Crystal	Space group	Method	Result	measured
GeV4Se4S4	F-43m	r2SCAN	maximum sphere-projected spin moment 1.37 Bohr magnetons; total energy of the lowest non-AM ordering minus that of the lowest AM ordering -9.4 meV per magnetic atom	-
NiMnO2(OH)	Cmc2_1, orthorhombic	r2SCAN+U	maximum sphere-projected spin moment 3.30 Bohr magnetons; total energy of the lowest non-AM ordering minus that of the lowest AM ordering -14 meV per magnetic atom	-
Mg2MnSbO6	P1	r2SCAN+U	maximum sphere-projected spin moment 3.35 Bohr magnetons	-
Sr2Cu(SeO3)3	P-1	r2SCAN	maximum sphere-projected spin moment 0.68 Bohr magnetons	-
Sr3CaMn2O5S2	I-4m2, tetragonal	r2SCAN	maximum sphere-projected spin moment 3.05 Bohr magnetons; total energy of the lowest non-AM ordering minus that of the lowest AM ordering -24 meV per magnetic atom	-
EuAu2Ge2	I4/mmm	r2SCAN	maximum sphere-projected spin moment 6.83 Bohr magnetons	-
Mn7F16	R-3, rhombohedral	r2SCAN+U	maximum sphere-projected spin moment 4.16 Bohr magnetons	-
V12IrSn3	Pmmm	r2SCAN	maximum sphere-projected spin moment 1.19 Bohr magnetons	-
BaCuF4	I4/mcm, tetragonal	r2SCAN+U	maximum sphere-projected spin moment 0.78 Bohr magnetons; total energy of the lowest non-AM ordering minus that of the lowest AM ordering -0.4 meV per magnetic atom	-
YNiO3 (yttrium nickelate)	P6_3cm, hexagonal	r2SCAN+U	maximum sphere-projected spin moment 1.13 Bohr magnetons; splitting between spin-up and spin-down bands averaged over the top 1 eV of filled states 0.008 eV; avg. spin splitting (CBM to CBM + 1 eV) 0.00 eV; maximum current spin polarization 0.0 %; total energy of the lowest non-AM ordering minus that of the lowest AM ordering 0.1 meV per magnetic atom	YNiO3 (monoclinic distorted perovskite, insulating state, P21/c): ordered moment 1.4 μB (powder, for Ni)
NbCrB3	Cmcm, orthorhombic	r2SCAN	maximum sphere-projected spin moment 1.69 Bohr magnetons	-
NiPt6In	P4/mmm, tetragonal	r2SCAN	maximum sphere-projected spin moment 1.20 Bohr magnetons	-